Calculated properties

According to PBEsol, SnZnO$_{3}$ (space group R32) has a formation energy from the elements of -1.61 eV per atom.
At the SevenNet-0 (machine-learned potential) level, Y6In2CN (space group P4/mmm) (remark: without LO-TO splitting) shows a top zone-centre optical mode of 440 cm^-1.
According to HSE06, CdSnS (space group P3m1) (+2.4% biaxial strain in the (0001) plane) has an electronic density of states near the Fermi level (within about 0.2 eV) of 0.262 states/eV per atom and a mean carrier speed at the Fermi energy of 7.282 10⁵ m/s.
At the PBEsol level, Sb2SSe2 (space group Cc) shows a calculated minimum direct energy gap of 0.863 eV. Experimentally, Sb2SSe2 (alloy, Pnma) has a band gap of 1.25 eV (nanostructure, optical absorption).
According to rev-vdW-DF2, 2H beta-GaSe (under uniaxial strain of +0.5% in the [0001] direction) has an onset of the high-absorption region (α ≥ 10/μm) of 2.655 eV, an optical reflectivity at a wavelength of 589 nm of 30.32 %, a n at 589 nm of 3.442, a 589 nm extinction coefficient of 0.167, a n at 193 nm of 2.099 and a 193 nm extinction coefficient of 2.536. Experimentally, unstrained GaSe (phase not stated) has a refractive index of 3 (at 514 nm, coarsely rounded value).
According to EAM (force field), PtCo3Pd (space group Imm2) has a V/N of 12.6 Å³ per atom.
According to MACE-MPA-0 (machine-learned potential), PtCoFe (space group P6$_{3}$/mmc) (at a pressure of 4.5 GPa) has a V/N of 12.8 Å³ per atom.
According to SOGGA, ordered Ta$_{1.5}$Nb$_{0.5}$O$_{3}$ (space group P$\bar{1}$) has a calculated minimum direct energy gap of 0.580 eV.
According to MS-PBEl, Al$_{3}$Rh$_{4}$Sc (space group Pmmm) has a V/N of 14.1 Å³ per atom.
At the r²SCAN level, CuAsN$_{2}$ (space group Fdd2) (I$\bar{4}$2d ordering) shows a V/N of 11.1 Å³ per atom.
According to r²SCAN+SOC, D8m W$_{5}$Si$_{3}$ (at a pressure of 6 GPa) has an electronic density of states near the Fermi level (within about 0.4 eV) of 0.519 states/eV per atom.
According to SevenNet-l3i5 (machine-learned potential), FeLaO$_{3}$ (space group Imma) has a V/N of 12.5 Å³ per atom. Experimentally, FeLaO3 (Pnma) has a volume of 12.14 Å³/atom (275 K, diffraction).
According to SevenNet-l3i5 (machine-learned potential), ZrLaSbO$_{6}$ (space group P312) has a formation energy from the elements of -2.67 eV per atom.
According to r²SCAN+D3(BJ)+SOC, KScS2 (space group P63/mmc) has an electron effective mass of 0.71 m₀.
At the rVV10 level, C$_{10}$H$_{10}$F$_{2}$CdN$_{6}$O$_{2}$ (space group P$\bar{1}$) shows a shear modulus (VRH average) of 8.33 GPa, a Young's modulus E in the Hill approximation of 22.24 GPa and a ν$_{H}$ of 0.335.
At the rev-vdW-DF2+U level, CrCs$_{2}$ClBr$_{5}$ (space group I4mm) (+2.4% isotropic strain within the (001) plane) shows an electronic density of states near the Fermi level (within about 0.2 eV) of 1.311 states/eV per atom, a spin polarisation in the vicinity of the Fermi level of 17.78 % and a maximum local spin moment of 3.128 Bohr magnetons.
According to OFR2, ordered Sr$_{0.5}$Ca$_{0.5}$Pt$_{2}$Sb$_{2}$ (space group P4mm) (+3% isotropic strain within the (001) plane) has a mean in-plane stress σ$_{∥}$ (positive = tensile) of 2.208 GPa.
At the HSE12s level, InZr$_{6}$Hf (space group Amm2) shows a calculated energy band gap of 0.00 eV.
At the PBEsol level, ordered W$_{0.75}$Mo$_{0.25}$S$_{1.5}$Se$_{0.5}$ (space group P3m1) shows a calculated energy band gap of 0.36 eV.
According to PET-MAD-S 1.6 (machine-learned potential), Li$_{2}$IrMg (space group F$\bar{4}$3m) has a formation energy from the elements of -0.15 eV per atom.
According to HSE06, Cd$_{3}$S$_{2}$Se (space group P$\bar{4}$m2) has a volumetric mass density of 4.984 g/cc, a mean NN distance of 2.581 angstrom, an a of 4.227 angstrom, a c-axis length of 17.91 angstrom and a Cd-site bond length averaged over the 4 nearest neighbours of 2.588 angstrom.
According to GFN1-xTB (tight binding), ordered Si$_{0.5}$Ge$_{0.375}$Sn$_{0.125}$ (space group Pmm2) has a wavenumber of the lowest-lying optical phonon at the Brillouin zone centre (negative if imaginary) of 41.23 cm^-1.
According to PBEsol, ordered Hf$_{0.5}$Ti$_{0.5}$VGe (space group I4mm) has a calculated energy band gap of 0.00 eV.
According to r²SCAN, Fe4Co3NiB4 (space group Amm2) has an electronic density of states near the Fermi level (within about 0.4 eV) of 0.546 states/eV per atom, a spin polarisation in the vicinity of the Fermi level of -53.28 % and a maximum local spin moment of 2.537 Bohr magnetons.
At the PBEsol level, MoTa$_{7}$ (space group P4/mmm) shows a V/N of 17.3 Å³ per atom.
According to PBEsol, hcp Cu (+3% isotropic strain within the (0001) plane) (remark: without LO-TO splitting) has a top zone-centre optical mode of 262 cm^-1.
According to HSE06, GaSc$_{5}$N$_{6}$ (space group C2/m) (+3% isotropic strain within the (001) plane) has a maximum first-shell bond length around scandium of 2.295 angstrom and a strain perpendicular to the (001) plane of -1.226 %.
At the r²SCAN level, LiSeAsTe (space group Cm) shows an avg. 1NN shell distance (Te site) of 2.548 angstrom.
According to v2-sregTM, CuAg3Al3 (space group R3m) has a calculated energy band gap of 0.00 eV.
At the HISS level, PdIr$_{2}$CoY$_{2}$ (space group C2/m) (remark: not the ground state) shows an electronic density of states near the Fermi level (within about 0.2 eV) of 0.328 states/eV per atom, a spin polarisation in the vicinity of the Fermi level of -12.31 % and a maximum local spin moment of 2.068 Bohr magnetons.
At the PBEsol level, In$_{2}$AuNi$_{2}$Sn (space group Cmmm) shows an electronic density of states near the Fermi level (within about 0.2 eV) of 0.494 states/eV per atom.
According to PBEsol+DMFT, AlNi$_{4}$Y$_{2}$Si$_{3}$ (space group P$\bar{4}$m2) (-1.6% isotropic strain within the (001) plane) has a highest long-lived on-site d-electron moment in the paramagnetic (PM) phase of 0.089 Bohr magnetons, a maximum equal-time d-shell moment of 1.001 Bohr magnetons and a quasiparticle mass renormalization of 1.147.